Simulation summary

GLLB-SC gives beta-cristobalite SiO2 in I-42d (+6.75% shear strain between [100] and [001]) a calculated energy band gap of 10.0 eV. Experimentally, unstrained SiO2 (phase not stated) has a band gap of 9.0 eV (indirect).

PBE0 gives Ca2 H1 P1 in P4/nmm a calculated energy band gap of 2.3 eV.

r2SCAN+D3(BJ)-ATM+SOC predicts that NbAs in I41md (+0.75% shear strain between [100] and [001]) has a calculated energy band gap of 0.0 eV. Measurements on unstrained NbAs (I41md) find a band gap of 0 eV (a metal, no gap).

LDA predicts that PtSn2V2S10 in P-3m1 has a calculated energy band gap of 0.0 eV.

PBEsol+D3(BJ) gives gamma-Si3N4 in Fd-3m a calculated energy band gap of 3.4 eV. In experiments on it, the band gap is 5.05 eV.

revPBE0 predicts that alpha-V2O5 in Pmmn has a calculated energy band gap of 4.0 eV. As measured, it has a band gap of 2.2 eV (indirect).

optB86b-vdW predicts that Re1 S4 Sn1 in C2/m (at 4 GPa) has a calculated energy band gap of 0.0 eV.

LAK gives Ag1 Cu3 in P6_3/mmc a calculated energy band gap of 0.0 eV.

HSE06 predicts that fluorite-type PtSn2 (+1.5% biaxial strain in the (111) plane, other dimensions held) has a calculated energy band gap of 0.0 eV.

HSE12 gives MgTiAg4 in Cmmm (+1.5% uniaxial strain along [100], other dimensions held) a calculated energy band gap of 0.0 eV.

PBEsol gives As4 B1 Ga4 P1 in Imm2 a calculated energy band gap of 0.1 eV.

HSE06+D3 predicts that Au1 Cl3 in P2_1/c (at 1.5 GPa) has a calculated energy band gap of 2.4 eV.

HSEsol+SOC gives Co1 Pd1 Pt1 Y4 in P2/m a calculated energy band gap of 0.0 eV.

PBEsol gives F6 Sn1 Sr1 in R-3 a calculated energy band gap of 5.6 eV.

PBEsol+DMFT gives Co1 Ir2 W1 in Amm2 a calculated energy band gap of 0.0 eV.

HSE06 gives Br6 Ru1 Ti1 in P-31m (+1% biaxial strain in the (0001) plane, other dimensions held) a calculated energy band gap of 1.4 eV.

HSE12s predicts that Br2 Cs1 Cu1 in P4/nmm has a calculated energy band gap of 3.1 eV.

r2SCAN+D3(BJ) predicts that C10H4O2Se4 in P-1 (on the lattice of C10H4O2S4) has a calculated energy band gap of 0.4 eV.

MS-B86bl gives TaTiIr10 in Pmmm (+2% biaxial strain in the (001) plane, other dimensions held) a calculated energy band gap of 0.0 eV.

AM05 gives Ag1 Cu4 In4 Ni3 in P3m1 a calculated energy band gap of 0.0 eV.

PBEsol predicts that Ag1 Mn1 S2 in P6_3/mmc (on the lattice of AgNiS2) has a calculated energy band gap of 0.0 eV.

r2SCAN gives As1 Ga1 In4 Sb4 in R3m (+1% uniaxial strain along [0001]) a calculated energy band gap of 0.0 eV.

PBE0 predicts that Ca4 Hf3 O10 in I4/mmm has a calculated energy band gap of 5.9 eV.

HSE06 gives Ge1 O4 Ti1 in I-4 (+0.75% biaxial strain in the (001) plane) a calculated energy band gap of 6.2 eV.